First-principles data

Crystal & Space group & System & experiment & Method & Result \\
\hline
BaB$_{2}$OF$_{6}$ & No. 5 & - & - & DFT (PBE) & theoretical density 3.08 g/cm^3; cohesive energy (E$_{coh}$) 5.59 eV per atom \\
AlRhO$_{2}$(OH)$_{2}$ & No. 6 & - & - & r2SCAN+rVV10 & theoretical density 5.35 g/cm^3; energy relative to competing phases 49 meV atom⁻¹; cohesive energy (E$_{coh}$) 4.96 eV per atom \\
Lu2OsIr3B4 & C2 & - & - & DFT (r2SCAN) & theoretical density 13.46 g/cm^3; cohesive energy (E$_{coh}$) 7.01 eV per atom; DOS(E$_{F}$) 0.40 per eV per atom \\
BaFe$_{2}$N$_{2}$ & No. 139 & - & - & DFT (r2SCAN) & V/N 14 Å^3/atom \\
Ba$_{2}$YInS$_{5}$ & No. 36 & - & - & DFT (PBE) & V/N 27 Å^3/atom \\
C$_{2}$H$_{4}$O$_{3}$Se & No. 2 & - & - & r2SCAN+rVV10 & net magnetic moment μ 0.0 μB/atom \\
CsCrCl$_{2}$F & No. 9 & - & - & r2SCAN+U+rVV10 & theoretical density 3.77 g/cm^3; energy relative to competing phases 28 meV atom⁻¹ \\
MnPdAs & P4/nmm & - & - & DFT (r2SCAN) & formation energy from the elements -0.4 eV per atom \\
Ca$_{2}$CoTeO$_{6}$ & No. 14 & - & ordered moment = 2.37 μB (for Co, 2.2 K, neutron powder diffraction) & r2SCAN+U & maximum local magnetic moment 2.62 μB; magnetization 0.00 T; energy of the lowest non-ferromagnetic order relative to the ferromagnetic state -4 meV per magnetic atom \\
Al$_{3}$CrO$_{6}$ & No. 146 & double counting: following, kelvin: 600 & - & PBEsol+DMFT at 600 K & DMFT average long-lived local moment per Cr atom 2.9 μB \\
NbNi$_{3}$Zn$_{2}$As$_{3}$ & No. 44 & - & - & DFT (r2SCAN) & formation energy from the elements -0.4 eV per atom \\
BaSrPt$_{2}$As$_{2}$ & No. 164 & - & - & DFT (r2SCAN) & net magnetic moment μ 0.0 μB/atom \\